Formula  Space group  Case  Functional  Result  measured
Mg5CrNi2O8  P4/mmm  -  MS-B86bl  D(E) averaged from about 0.4 eV below to about 0.4 eV above E_F 0.157 states/eV per atom; electron spin polarization in an energy window around E_F -53.72 %; highest spin magnetic moment among all atomic sites 3.417 μB  -
cubic Ag2HfSO6  Fm-3m  pressure: 7.5 GPa  hybrid DFT (HSE06)  V/N 10.0 Å³/atom  -
trigonal CoNi2  P-3m1  -  EAM (force field)  minimum optical phonon frequency ω_min at the Γ point (imaginary modes negative) 118.8 cm⁻¹  -
rhombohedral Zn2In2S5  R3m  -1.5% (11-20) biaxial strain  SevenNet-l3i5+D3(BJ) (machine-learned potential)  V/N 21.7 Å³/atom  unstrained Zn2In2S5 (R3m): volume = 22.00 Å³/atom (diffraction)